DFT results

bcc W (-1% biaxial strain in the (111) plane) was studied in LDA, where its electronic density of states near the Fermi level (within about 0.2 eV) equals 0.476 states/eV per atom, its avg. Fermi velocity vF equals 8.455 10⁵ m/s, its direction-averaged Drude plasma frequency equals 8.260 eV, its Drude plasma frequency for light polarized in the basal plane equals 8.258 eV, its ωp ∥ c equals 8.264 eV and its (ρλ)_avg over directions equals 7.167 10⁻¹⁶ Ω m². Measurements on W (Im-3m) find a product of resistivity and mean free path of 10.1 10⁻¹⁶ Ω m² (film, by Fuchs' model, Fuchs-Sondheimer fit of resistivity against thickness). Measurements on unstrained W (Im-3m) find a plasma energy of 6.4 eV and a plasma energy of 6.2 eV (295 K, Drude fit).

Within GGA-PBEsol, zincite (OZn) (-1.6% biaxial strain in the (0001) plane) is found to have an a of 3.180 angstrom, a c-axis length of 5.300 angstrom, a density ρ of 5.824 g cm⁻³, a mean distance to the closest neighbouring atom of 1.960 angstrom, a shortest center-to-vertex distance in the O coordination polyhedron of 1.960 angstrom and a maximum first-shell bond length around oxygen of 1.964 angstrom. Experiment gives unstrained OZn (P63mc) a = 3.249 Å and a density of 5.6 g/cm³ (pigment).